Computed values

[RPBE] orthorhombic CuCs2Cl4 (Pnma): V/N = 40.0 Å³ per atom; vs observed: volume = 32.88 Å³/atom (diffraction)
[rVV10] rhombohedral GdFe3B4O12 (R32): spin moment at the Gd site = 6.81 μB, spin moment at the Fe site = 3.76 μB
[MS2] antimonselite (Sb2Se3): unit-cell edge length a = 12.121 Å, b = 3.985 Å, lattice constant c = 11.565 Å; vs observed: a = 11.77, b = 3.962, c = 11.62 Å (diffraction, on the paper's own axes)
[r2SCANh] tetragonal Ag5CsTe3 (P42/mnm): calculated bandgap = 0.75 eV
[DD-r2SCANH with spin-orbit coupling] trigonal PtSe2 (P-3m1), on the r2SCAN structure: calculated bandgap = 0.80 eV; vs observed: PtSe2 (1T, P-3m1): band gap = 0.62 eV (film, bilayer, scanning tunneling spectroscopy)
[r2SCAN] monoclinic Pb3BiP3O12 (Cc): V/N = 14.9 Å³ per atom
[r2SCAN0] bismuthinite (Bi2S3) (Pnma): calculated bandgap = 2.97 eV; vs observed: band gap = 1.3 eV (orthorhombic)
[MS2] cattierite (CoS2): spin moment at the Co site = 1.00 μB; vs observed: ordered moment = 0.882 μB (pyrite type, single crystal, for Co, 20 K, unpolarised neutron diffraction)
[PBE+U] orthorhombic perovskite FeSmO3 (remark: 4f moments left out): spin moment at the Fe site = 3.83 μB; vs observed: ordered moment = 3.692 μB (single crystal, for Fe, single-crystal neutron diffraction at 300 K)
[optB86b-vdW] Ca4LaO(BO3)3 (Cm): K0 = 100 GPa
[B3LYP] defect chalcopyrite In2CdTe4: unit-cell edge length a = 6.530 Å, lattice constant c = 12.842 Å; vs observed: a = 6.2 Å
[r2SCAN] Na2Be4(B2O5)(BO3)2 (P1): V/N = 9.6 Å³ per atom
[PBE] HoAu2 (I4/mmm): V/N = 20.9 Å³ per atom; vs observed: volume = 20.15 Å³/atom (diffraction)
[HSE06] hexagonal InYO3 (P63cm): heat of formation = -2.67 eV/atom
[AM05] orthorhombic MnBaF4 (Cmc21): c33 = 69.6 GPa, c44 = 17.6 GPa, c66 = 20.1 GPa
[rVV10] rock-salt LaS: unit-cell edge length a = 5.926 Å; vs observed: a = 5.854 Å (cubic)
[G0W0@r2SCAN] Rb3Nb2AsSe11 (Cc), on the r2SCAN+rVV10 structure: calculated bandgap = 2.31 eV
[r2SCANh] cubic Al2Co3Si3O12 (Ia-3d): V/N = 9.3 Å³ per atom; vs observed: volume = 9.40 Å³/atom (diffraction)
[PBE0] CuSO4 (Pnma): clamped-ion dielectric permittivity ε(∞) = 2.94
[HSE06] hexagonal La2O2S (P-3m1): heat of formation = -3.34 eV/atom; vs observed: formation enthalpy = -1724 kJ/mol, or -3.573 eV/atom (powder, average of compiled experimental values)
[HSEsol] cerussite (PbCO3) (Pnma): heat of formation = -1.44 eV/atom; vs observed: formation enthalpy = -699.2 kJ/mol, or -1.449 eV/atom (cerussite, 298.15 K)
[r2SCANh] η-Ni3Ti: c33 = 412 GPa, c44 = 95.9 GPa, c66 = 117 GPa
[HSE06] cubic IrAs3 (Im-3): calculated smallest direct gap = 0.83 eV
[r2SCANh] bcc V: V/N = 13.3 Å³ per atom; vs observed: volume = 13.89 Å³/atom (diffraction)
[r2SCAN] cubic Al2Y (Fd-3m): heat of formation = -0.58 eV/atom; vs observed: formation enthalpy = -151 kJ/mol, or -0.523 eV/atom (298 K)
[r2SCAN+rVV10, corrected for spin-orbit coupling] CuAu-I-type PtMn: heat of formation = -0.73 eV/atom
[rev-vdW-DF2] filled skutterudite Fe4LaSb12: K0 = 90 GPa; vs observed: bulk modulus = 89 GPa (skutterudite, 298 K, 99% dense)
[AM05] monoclinic AlCaSiN3 (Cc): heat of formation = -1.32 eV/atom
[PBE+D3] C15 Pt2La: magnetic moment = 0.00 μB per atom
[revPBE] Heusler SnNbNi2: V/N = 15.1 Å³ per atom; vs observed: volume = 14.74 Å³/atom (diffraction)
[G0W0@r2SCAN, plus r2SCAN's shift by spin-orbit coupling] SrMgF4 (P21), on the r2SCAN structure: calculated bandgap = 11.58 eV
[r2SCANh] monoclinic CeTl2P2S7 (P21/c): magnetic moment = 0.08 μB per atom